Benchmark for Fe4C13O12S4 (P-1)

Volume: measured: 17.31 Å³/atom (296 K, diffraction) | calculated: r2SCAN+rVV10 15.77 Å³/atom